Computed values

NbMoBe4 (P63mc)
functional: r²SCAN
volume: 11.0 Å³ per atom

KLa(CO$_3$)$_2$ (R-3)
functional: r2SCAN+rVV10
volume: 15.0 Å³ per atom

MgMnN$_2$ (I4$_1$/amd)
functional: r²SCAN
volume: 9.2 Å³ per atom

TbB$_4$ (P4/mbm), non-spin-polarized
functional: PBE
volume: 10.2 Å³ per atom
measured: TbB4 (P4/mbm): volume = 10.22 Å³/atom (diffraction)

Hf9S (P-6m2)
functional: r2SCAN+rVV10
volume: 21.3 Å³ per atom

H2Cl2O5 (P1)
functional: r2SCAN+D4
volume: 13.8 Å³ per atom

NaLiTe (P6$_3$mc)
functional: r2SCAN+rVV10
volume: 23.7 Å³ per atom
measured: NaLiTe (Pnma): volume = 25.07 Å³/atom (diffraction)

ThCo$_2$P$_2$ (P4/nmm)
functional: r²SCAN
volume: 14.7 Å³ per atom

MgCrO$_4$ (F-43m)
functional: PBE
volume: 24.0 Å³ per atom
measured: MgCrO4 (Cmcm): volume = 11.78 Å³/atom (diffraction)

Na$_2$LiIrH$_6$ (Fm-3m)
functional: r²SCAN
volume: 9.4 Å³ per atom

La$_2$MgTiO$_6$ (P2$_1$/c)
functional: PBE
volume: 12.5 Å³ per atom
measured: volume = 12.10 Å³/atom (diffraction)

PtAuSn5Bi2 (R3m)
functional: r²SCAN
volume: 27.2 Å³ per atom